## wurtzite GeC [P6_3mc], starting prototype: wurtzite
optB88-vdW results
atomic volume: 12.5 A^3/atom

## CuPt-ordered InAlP2
DFT-PBE results
atomic volume: 23.5 A^3/atom

## CsNaPdI2Br4 [I-4m2], at 3 GPa
r²SCAN+D3(BJ)-ATM results
atomic volume: 30.1 A^3/atom

## trigonal TaMoS2Se2 [P3m1], at 4.5 GPa
PBE+D3(BJ) results
atomic volume: 18.0 A^3/atom

## Ba2CrSi2O8 [P4bm]
DFT-PBE results
atomic volume: 15.0 A^3/atom

## orthorhombic CaMgOS [Pmmm]
MACE-MPA-0 (machine-learned potential) results
atomic volume: 18.4 A^3/atom

## trigonal NbWS3Te [P3m1]
DFT (LDA) results
atomic volume: 19.0 A^3/atom

## monoclinic PtCo3GeSi3 [Pm]
DFT-PBE results
atomic volume: 13.0 A^3/atom

## monoclinic SiGe [Cm]
r²SCAN+rVV10 results
atomic volume: 21.3 A^3/atom

## monoclinic CoNiAl2 [P2_1], at 6 GPa
DFT-PBEsol results
atomic volume: 11.5 A^3/atom

## rhombohedral YSc4N5 [R-3m], (0001) plane strained biaxially by -4.5%
PET-OMAD-S (machine-learned potential) results
atomic volume: 10.9 A^3/atom

## Cu4GaTaO8 [I-4m2]
PET-OMat-S (machine-learned potential) results
atomic volume: 12.1 A^3/atom

## hexagonal La2VMoN4 [P-6m2]
DFT-PBEsol results
atomic volume: 12.1 A^3/atom

## ZnSiN2 [R3m]
DFT-PBE results
atomic volume: 10.8 A^3/atom

## orthorhombic Zr2Ti2NbN5 [Immm], (100) plane strained biaxially by -1.5%
DFT-r2SCAN results
atomic volume: 10.7 A^3/atom

## CsCu2Cl3 [Cmcm]
DFT-PBE results
atomic volume: 28.6 A^3/atom
measured: volume = 26.35 Å³/atom (diffraction)

## orthorhombic Hf2ZrWSi4 [Pmm2]
PET-MAD-S 1.6 (machine-learned potential) results
atomic volume: 17.1 A^3/atom

## trigonal NiZnInP [P3m1]
DFT-PBE results
atomic volume: 17.6 A^3/atom

## orthorhombic W2MoN3 [Amm2]
DFT-PBE results
atomic volume: 10.3 A^3/atom

## monoclinic RuCoNi2Si8 [Cm]
SevenNet-0 (machine-learned potential) results
atomic volume: 13.7 A^3/atom

## hexagonal VNbCP [P-6m2], (10-10) plane strained biaxially by -0.8%
DFT-PBE results
atomic volume: 12.3 A^3/atom

## tetragonal RuNiAl2 [P4/mmm]
PET-MAD-S 1.6 (machine-learned potential) results
atomic volume: 12.6 A^3/atom

## tetragonal Sr2HfTiO6 [I4/m]
SevenNet-l3i5 (machine-learned potential) results
atomic volume: 13.1 A^3/atom

## monoclinic Co2TiAl4 [Cm], [001] axis strained uniaxially by -0.75%
DFT-PBEsol results
atomic volume: 13.2 A^3/atom

## RuNiSi2 [Pmn21]
SevenNet-0 (machine-learned potential) results
atomic volume: 13.0 A^3/atom

## Al2Cu [Immm]
DFT-PBE results
atomic volume: 14.7 A^3/atom
measured: Al2Cu (I4/mcm): volume = 14.96 Å³/atom (diffraction)

## chalcopyrite InGaP2 [I-42d], -3% biaxial strain in the (001) plane
GFN1-xTB (tight binding) results
atomic volume: 23.4 A^3/atom

## monoclinic Fe2CoNiB4 [Pm], (100) plane strained biaxially by -1.5%
DFT-PBEsol results
atomic volume: 7.5 A^3/atom

## monoclinic CoPd2Au2Cu [Pm]
EAM (force field) results
atomic volume: 14.6 A^3/atom

## tetragonal SrHfO3 [I4/mcm]
PET-MAD-S 1.6+D3(BJ) (machine-learned potential) results
atomic volume: 13.5 A^3/atom

## orthorhombic Ga2In3P3As2 [Imm2]
DFT-PBE results
atomic volume: 25.2 A^3/atom

## alpha-BiB3O6
DFT-PBEsol results
atomic volume: 11.6 A^3/atom
measured: volume = 11.13 Å³/atom (diffraction)